DFT results

## AuInSeTe (R3m), +2.4% axial strain along [0001] at fixed cross-section
PBE results
calculated energy gap: 0.00 eV

## ScAlO3 (I4/mcm)
PBE results
mean atomic volume: 9.6 Å^3/atom
measured: ScAlO3 (Pnma): volume = 9.30 Å³/atom (283 K, diffraction)

## MgZnCl4 (Cmmm)
B3LYP results
calculated energy gap: 5.06 eV

## monoclinic Ba2BiTaO6
PBE0@PBE results
calculated energy gap: 4.27 eV
measured: Ba2BiTaO6 (R-3): band gap = 3.2 eV (film, 40 nm, optical absorption)

## MgZn5O6 (Cm), -3% [100] uniaxial strain
MACE-MPA-0 (machine-learned potential) results
mean atomic volume: 12.2 Å^3/atom

## rutile NbO2 (P42/mnm)
LDA results
bulk elastic modulus: 269 GPa
measured: NbO2 (tetragonal, I41/a): bulk modulus = 235.8 GPa (298 K, adiabatic, Hill average from single-crystal constants, ultrasonic pulse)

## Ga3P2As (P3m1), [11-20], [0001] shear strain component = +4.5%
GLLB-SC results
electron effective mass m*: 0.19 m0

## ordered Mg0.5Zn0.5Se (P63mc), (0001) biaxial strain, ε = +2.4%
PBE results
remark: without LO-TO splitting
highest Γ-point phonon frequency: 303 cm⁻¹

## ZnAg6Cl8 (Fm-3m)
GFN1-xTB (tight binding) results
bulk elastic modulus: 55 GPa

## HfSi3O8 (R3m)
LDA results
mean atomic volume: 19.5 Å^3/atom

## AuFeO3 (Cm)
r2SCAN results
largest on-site spin moment: 3.960 Bohr magnetons

## CdInS2Cl (P2/m)
r2SCAN results
remark: doubtful: it includes the strain energy of another functional's geometry
heat of formation: -0.76 eV/atom

## Nb2C (P-3m1)
PBEsol results
density: 7.961 g/cm³
average distance from each atom to its closest neighbor: 2.177 Å
a-axis lattice constant: 3.106 Å
unit-cell edge length c: 4.939 Å
mean distance between the niobium site and the 3 closest atoms: 2.177 Å
measured: density = 7.85 g/cm³ (Mo2C type, x-ray), a = 3.128, c = 4.974 Å (Mo2C type, pseudohexagonal)

## V2N (P-3m1), in the unit cell of Ta2N
PBE results
remark: without LO-TO splitting
highest Γ-point phonon frequency: 470 cm⁻¹

## Hf2Nb2CN3 (Pm), +1.5% biaxial strain in the (001) plane, other dimensions held
LDA results
DOS within ~0.2 eV of E_F: 0.281 states/eV per atom

## CdSnSSe (Amm2), 6 GPa
PET-OMat-S (machine-learned potential) results
mean atomic volume: 22.1 Å^3/atom

## Si3Ge2Sn (P3m1), -0.5% [0001] uniaxial strain
PBE results
DOS within ~0.2 eV of E_F: 0.064 states/eV per atom
strain-induced change in total energy: 0.252 meV/atom
σ (uniaxial, tension positive): -0.680 GPa

## CdSnMgO3 (P4mm)
r2SCAN results
remark: doubtful: it includes the strain energy of another functional's geometry
heat of formation: -1.60 eV/atom

## PtAu7 (Fm-3m)
LDA results
lowest zone-center optical phonon frequency (negative if imaginary): 59.27 cm⁻¹

## MnSb (P63/mmc), P63/mmc starting geometry
r2SCAN results
net spin moment: 1.67 Bohr magnetons per atom
measured: saturation moment per atom = 1.75 μB

## Sb2Se2Te (R-3m), +1% biaxial strain in the (0001) plane
PBE+D3(BJ) results
out-of-plane strain normal to (0001): -1.123 %

## Ru2Rh (Cmcm), (100) biaxial strain, ε = -2%
PET-OMAD-S (machine-learned potential) results
strain-induced change in total energy: 22.39 meV/atom
average of the two in-plane principal stresses (tension taken as positive): -13.82 GPa

## Ni5Te8 (P-3m1), (11-20) biaxial strain, ε = +1.6%
PBE results
out-of-plane strain normal to (11-20): -1.169 %

## In2Ga3AlN6 (Pm), (001) biaxial strain, ε = +0.75%
PBE results
strain-induced change in total energy: 1.335 meV/atom
average of the two in-plane principal stresses (tension taken as positive): 2.330 GPa